compound  symmetry  system  theory  remark  result  lab value
VTaTi2Si4  Pmm2, orthorhombic  -  MS2  -  density of states within about 0.2 eV of the Fermi level 0.563 states/eV per atom  -
Ba2ZrPbO6  I4/m  -0.8% biaxial strain in the (001) plane  PBEsol  -  static dielectric constant 28.8  -
TaBaTe3  P63/mmc, hexagonal  -  PET-OMat-S (machine-learned potential)  -  volume 33.5 Å³ per atom  -
CuMnF4  Cmmm, orthorhombic  -  PET-OMat-S (machine-learned potential)  without LO-TO splitting  highest zone-center phonon 403 cm⁻¹  -
W2S3Se  P3m1  -  GFN1-xTB (tight binding)  -  volume 17.4 Å³ per atom  -
CsRbCd2F6  Fm-3m  -2% uniaxial strain along [111]  PBE  -  energy relative to the unstrained cell 1.370 meV/atom; uniaxial stress, positive in tension -1.034 GPa  -
ordered Sn0.2Si0.8C  R3m, rhombohedral  -  TPSS  doubtful: the gap is so narrow that the bands may be inverted  hole mass (harmonic mean over directions) 0.577 m_e  -
CoPdNiSi6  Imm2  +0.8% uniaxial strain along [010]  r2SCAN  -  longest distance from Ni to its first shell of neighbours 2.353 Å; mean transverse strain -0.318 %  -
MgWO4  I41/amd  -  TPSS  -  calculated smallest direct gap 4.507 eV  MgWO4 (P2/c): optical gap = 4.17 eV (at an unstated temperature, by ultraviolet–visible spectroscopy, on a sample made by solid-state reaction)
In4Se3S  P3m1  -  PET-OMat-S+D3(BJ) (machine-learned potential)  -  shear modulus (Hill average) 13.81 GPa; Young's modulus (Hill average) 35.45 GPa; elastic constant C11 62.94 GPa; elastic constant C12 21.59 GPa; elastic constant C13 12.70 GPa; elastic constant C33 37.10 GPa  -
CuGd2Ge2O8  Cm, monoclinic  -  PBE+U  -  formation energy -2.68 eV per atom  -
ordered PdSi0.5Ge0.5  Pmc21, orthorhombic  -  SevenNet-0 (machine-learned potential)  -  shear modulus (Hill average) 22.50 GPa; Young's modulus (Hill average) 63.63 GPa; Poisson's ratio (Hill average) 0.414; longitudinal speed of sound in a polycrystal 4.301 km/s; transverse speed of sound in a polycrystal 1.650 km/s; elastic Debye temperature 222.3 K  -
Nb3Mg  Pm-3n, cubic  -  PET-OMAD-S (machine-learned potential)  -  formation energy 0.24 eV per atom  -
MoN  P63/mmc, hexagonal  [0001] axis strained uniaxially by +1.6%  r2SCAN  -  volume 10.1 Å³ per atom  unstrained MoN (P63mc): volume = 10.01 Å³/atom (diffraction)
ordered Hf0.5Ti0.5N  P4/nmm, tetragonal  same cell size and shape as HfScN2  PBE  -  mean distance to the nearest neighbour 2.150 Å; mean distance from the Ti site to its 6 nearest neighbours 2.254 Å  -
CrCo6Ge6  P6/mmm, hexagonal  -  PBE  -  magnetic moment 0.00 μB per atom  -